Calculated properties

With r²SCAN, we obtain for the barium cerium aluminum oxide BaCeAl₂O₆ in No. 123 a theoretical energy band gap of 1.15 eV. With r2SCAN+rVV10, we obtain for ZrReRuAl in F-43m a volume-normalized absorption cross-section of a small spherical particle in water, averaged over λ = 700–1350 nm of 8.7 μm² per μm³ and a volume-normalized absorption cross-section of a small spherical particle in water, averaged over λ = 400–700 nm of 9.4 μm² per μm³. With G0W0 with spin-orbit coupling, we obtain for BaSbO3 in Fm-3m a theoretical energy band gap of 1.70 eV. In the lab, BaSbO3 (Fm-3m) shows a smallest direct gap of 2.54 eV (breathing-distorted cubic perovskite, powder, 300 K, diffuse reflectance spectroscopy). Calculations on Li2IrPt in P-6m2 with r2SCAN+rVV10 yield a theoretical energy band gap of 0.00 eV. With r2SCAN+rVV10, we obtain for RbHg₂SbBr₂ in No. 38 a net spin moment of 0.00 μB per atom. Calculations on antifluorite K₂O in No. 225 with r²SCAN yield a conduction-band density of states effective mass of 0.418 m0, an effective electron mass mn* in the direction of lowest mass of 0.424 m0, an electron effective mass in the heaviest direction of 0.424 m0, a smallest vertical energy difference between the electron band and the next band near the CB edge of 3.72 eV, a density of states effective mass of holes mdh of 22.644 m0 and a mh* along the lightest direction of 5.517 m0. Calculations on B1 LiH with vdW-DF-cx yield a net spin moment of 0.00 μB per atom. With r2SCAN+rVV10, we obtain for the sodium platinum bromide Na₂PtBr₆ in No. 14 a net spin moment of 0.00 μB per atom.